## gupeiite (triiron silicide)
DFT (r2SCAN) results
bulk modulus: 175 GPa

## SrFe₂O₄ (Pca2₁, no. 29)
DFT (r2SCAN) results
bulk modulus: 68 GPa

## PdGe2O6 (P42/mnm)
DFT (r2SCAN) results
bulk modulus: 246 GPa

## CsHgGaSe₃ (C2/c, no. 15)
DFT (r2SCAN) results
bulk modulus: 27 GPa

## CsKI2 (Fd-3m)
r2SCAN+rVV10 results
bulk modulus: 12 GPa

## Ti4Ag9C3 (R-3m)
DFT (r2SCAN) results
bulk modulus: 122 GPa

## Li₂AuSn (F4̄3m, no. 216)
DFT-PBEsol results
bulk modulus: 66 GPa

## Ca₇Ge₂Bi₂ (R3̄m, no. 166)
DFT (r2SCAN) results
bulk modulus: 34 GPa

## MgHf₂S₄ (Fd3̄m, no. 227)
DFT (r2SCAN) results
bulk modulus: 91 GPa

## Sr₄TiTa₃O₁₂ (P4/mmm, no. 123)
DFT (r2SCAN) results
bulk modulus: 185 GPa

## Ti₂Co₂SnTe (I4̄2d, no. 122)
r2SCAN+rVV10 results
bulk modulus: 153 GPa

## KAgZnTe2 (Pnma)
r2SCAN+rVV10 results
bulk modulus: 36 GPa

## NbIn₄S₂ (P3̄m1, no. 164)
r2SCAN+rVV10 results
bulk modulus: 49 GPa

## Ta₅Nb₄Ni₂₈ (C2/m, no. 12)
DFT (r2SCAN) results
bulk modulus: 237 GPa

## TaFeAs (F4̄3m, no. 216)
DFT (r2SCAN) results
bulk modulus: 213 GPa

## ZnGa₃HfN₅ (R3m, no. 160)
r2SCAN+rVV10 results
bulk modulus: 201 GPa

## InBr₃ (indium(III) bromide) (R3̄m, no. 166)
DFT (r2SCAN) results
bulk modulus: 8 GPa

## Ti₄GaC₃ MAX phase
DFT (r2SCAN) results
bulk modulus: 187 GPa

## GeO2 (I4/m)
r2SCAN+U results
bulk modulus: 148 GPa
measured: GeO2 (argutite, P42/mnm): bulk modulus = 258 GPa (isothermal)

## NaY₃Se₄ (Cmmm, no. 65)
DFT (r2SCAN) results
bulk modulus: 67 GPa

## MgTiSb₂O₈ (Cmm2, no. 35)
DFT (r2SCAN) results
bulk modulus: 194 GPa

## NiBeAl₃ (Cmcm, no. 63)
DFT (r2SCAN) results
bulk modulus: 122 GPa

## CuInS₂ (copper indium sulfide) (P3m1, no. 156)
DFT (r2SCAN) results
bulk modulus: 82 GPa
measured: CuInS2 (I-42d): bulk modulus = 75 GPa

## Ta₄Ga₂C (Fd3̄m, no. 227)
DFT (r2SCAN) results
bulk modulus: 228 GPa